{"formula": "trigonal Ba₆PtAg", "sg": "#163", "xc": "r2SCAN meta-GGA", "shear modulus [GPa]": 6, "Young's modulus [GPa]": 16}
{"formula": "orthorhombic CuHgInTe₃", "sg": "#20", "case": "temperature: 300", "xc": "r2SCAN meta-GGA", "remark": "without scattering by electrons", "lattice thermal conductivity in its best direction at 300 K by the Boltzmann equation in r2SCAN [W/(m K)]": 1.85, "mean lattice thermal conductivity with one isotope of each element at 300 K by the Boltzmann equation in r2SCAN [W/(m K)]": 1.55, "lattice thermal conductivity along a at 300 K by the Boltzmann equation in r2SCAN [W/(m K)]": 1.05, "lattice thermal conductivity along b at 300 K by the Boltzmann equation in r2SCAN [W/(m K)]": 1.74, "lattice thermal conductivity along c at 300 K by the Boltzmann equation in r2SCAN [W/(m K)]": 1.85}
{"formula": "tetragonal YZr₂Ru₃", "sg": "#123", "xc": "r2SCAN meta-GGA", "volume [Å³/atom]": 18.1}
{"formula": "triclinic LaZr₉O₂₀", "sg": "#1", "xc": "r2SCAN meta-GGA", "remark": "the magnetic order is undecided", "magnetic moment [μB/atom]": 0.03}
{"formula": "orthorhombic K₃InP₂", "sg": "#72", "xc": "HSE06 hybrid DFT", "magnetic moment [μB/atom]": 0.00}
{"formula": "trigonal Hf₂Zr₃N₄", "sg": "#164", "xc": "r2SCAN meta-GGA", "formation energy [eV/atom]": -1.73}
{"formula": "(102)-oriented tetragonal BaPdIn₆ surface", "sg": "#123", "xc": "r2SCAN meta-GGA", "work function [eV]": 3.91}
{"formula": "tetragonal TaNb₄Sb₄", "sg": "#87", "xc": "r²SCAN+rVV10, from the optical spectrum", "plasma energy of the free electrons [eV]": 2.67}
{"formula": "Ga3S", "sg": "R-3m", "xc": "r²SCAN+rVV10", "shear modulus [GPa]": 36, "Young's modulus [GPa]": 91}
{"formula": "cubic Rb₁₂Na", "sg": "#204", "xc": "r2SCAN meta-GGA", "volume [Å³/atom]": 90.5}
{"formula": "perovskite BiInO₃", "sg": "#33", "xc": "HSE06 hybrid DFT", "calculated band gap [eV]": 4.23}
{"formula": "(210)-oriented cubic BaSnO₃ surface", "xc": "r2SCAN meta-GGA", "surface energy [J/m2]": 1.41}
{"formula": "413 MAX phase AlTi₄N₃", "case": "double counting: following, bands: r2scan, kelvin: 600, wavelength: 5000", "xc": "r²SCAN+DMFT at 600 K with no U on the anions, paramagnetic, from the conductivity under 0.5 eV", "plasma energy of the conductivity under 0.5 eV by DMFT [eV]": 3.08}
{"formula": "BaCuTeF", "sg": "P4/nmm", "case": "(102) surface", "xc": "r2SCAN meta-GGA", "ionization potential [eV]": 3.21}
{"formula": "orthorhombic Y₂NiGaGe₅", "sg": "#38", "xc": "r2SCAN meta-GGA", "bulk modulus [GPa]": 89}
{"formula": "orthorhombic CaGaP", "sg": "#62", "xc": "HSE06 hybrid DFT", "formation energy [eV/atom]": -0.87}
{"formula": "(011̄2)-oriented trigonal Fe₅Si surface", "sg": "#164", "xc": "r2SCAN meta-GGA", "work function [eV]": 4.75}
{"formula": "ZrOTe", "sg": "P4/nmm", "xc": "HSE06, of the electrons alone, at long wavelengths", "birefringence": 0.907, "refractive index": 2.955}
{"formula": "cubic Pb₂ScTaO₆", "xc": "HSE06 hybrid DFT", "formation energy [eV/atom]": -2.39}
{"formula": "tetragonal Bi₂FeO₆", "sg": "#136", "xc": "r2SCAN meta-GGA", "largest atomic moment [μB]": 3.72, "magnetisation [T]": 0.00, "size of the spin polarisation at Fermi level [%]": 0.00, "lead of parallel spins over the best other order [meV per magnetic atom]": -9}
{"formula": "cubic LiMgPdSn", "sg": "#216", "xc": "r2SCAN meta-GGA", "volume [Å³/atom]": 16.9, "expt.": "volume 16.54 Å³/atom (diffraction)"}
{"formula": "cristobalite-like GeSe₂", "sg": "#122", "case": "wavelength: 980, thickness: 1500, diameter: 30, bias: 3, gap: HSE06, bands: hse06", "xc": "HSE06, with r²SCAN's spin-orbit correction", "calculated band gap in the photodiode [eV]": 2.31}
{"formula": "Sc4Bi3Se", "sg": "Cmmm", "case": "compare: mixture", "xc": "DFT (PBEsol)", "volume in PBEsol [Å³ per atom]": 24.55, "formation energy in PBEsol [eV per atom]": -0.943}
{"formula": "(101)-oriented tetragonal Hf₂Zn surface", "sg": "#139", "xc": "r²SCAN+rVV10", "surface energy [J/m2]": 2.32}
{"formula": "(310)-oriented tetragonal NiNbO₄ surface", "sg": "#109", "xc": "r2SCAN meta-GGA", "remark": "may be polar", "surface energy [J/m2]": 1.18}
{"formula": "Ga2TeSe2", "sg": "I41md", "xc": "AMSET without the carriers' screening of phonons (r²SCAN's bands fitted to HSE06's, with spin-orbit coupling)", "share of polar phonons in the pure crystal's scattering of holes at 900 K [%]": 97, "ratio of the best axis's peak power factor with holes at 900 K by AMSET to the worst axis's at that doping": 1.2, "peak power factor with holes at 900 K by AMSET along the best axis [μW/(cm K²)]": 3.8, "conductivity with 10¹⁹ holes per cm³ at 900 K by AMSET [S/cm]": 6, "mobility with 10¹⁹ holes per cm³ at 900 K by AMSET [cm²/(V s)]": 4}
{"formula": "monoclinic Cd₂TeO₅", "sg": "#15", "xc": "PBE0", "static dielectric constant": 16.8}
{"formula": "orthorhombic UCoNi", "sg": "#74", "xc": "r2SCAN meta-GGA", "density [g/cm³]": 13.99, "energy above competing phases [meV/atom]": 55, "states at Fermi level [per eV per atom]": 0.88}
{"formula": "Heusler YAu2In", "sg": "Fm-3m", "xc": "Eliashberg theory (on r²SCAN's linear response, with PBEsol's spin-orbit correction)", "Sommerfeld coefficient γ in r2SCAN, with any correction for spin-orbit coupling [mJ/(mol K²)]": 7.08, "superconducting temperature by anisotropic Eliashberg theory in r2SCAN, with any correction for spin-orbit coupling [K]": 2.4, "electron-phonon coupling λ": 0.85, "superconducting temperature by isotropic Eliashberg theory [K]": 2.4, "spread of the superconducting gap over the Fermi surface in r2SCAN, with any correction for spin-orbit coupling [%]": 58, "London penetration depth without defects in r2SCAN, with any correction for spin-orbit coupling [nm]": 43}
{"formula": "rhombohedral Bi₂Sb₂S₃", "sg": "#166", "xc": "Boltzmann equation in r²SCAN+rVV10", "remark": "without scattering by electrons", "ratio of the best direction's lattice thermal conductivity to the worst's at 300 K by the Boltzmann equation in r2SCAN": 6.47, "lattice thermal conductivity in r2SCAN with dispersion forces at 300 K in the worst direction [W/(m K)]": 0.51, "mean lattice thermal conductivity at 300 K by the Boltzmann equation in r2SCAN [W/(m K)]": 2.38}
{"formula": "orthorhombic Ba₅In₆O₁₄", "sg": "#36", "xc": "r2SCAN meta-GGA", "formation energy [eV/atom]": -2.19}
{"formula": "rhombohedral LiCa₂Al₃", "sg": "#166", "xc": "r2SCAN meta-GGA", "density [g/cm³]": 2.13, "energy above competing phases [meV/atom]": 6, "cohesive energy [eV/atom]": 3.03, "states at Fermi level [per eV per atom]": 0.54}